Computed values

r2SCAN meta-GGA gives Ni2O6WZn (space group R3) a heat of formation of -1.71 eV per atom. a Pourbaix diagram (r2SCAN+rVV10, with tabulated energies of ions and oxides) predicts that Sc3SbTe2 (space group Immm) (pH: 7) has a Gibbs free energy relative to the stable Pourbaix phases at 0 V and pH 7 of 1.65 eV per atom, an atomic fraction lost to dissolution or gas evolution at pH 7 and 0 V (excluding O and H) of 0.00 % and a Pilling–Bedworth ratio for the O-containing solids formed at pH 7 and 0 V of 0.6.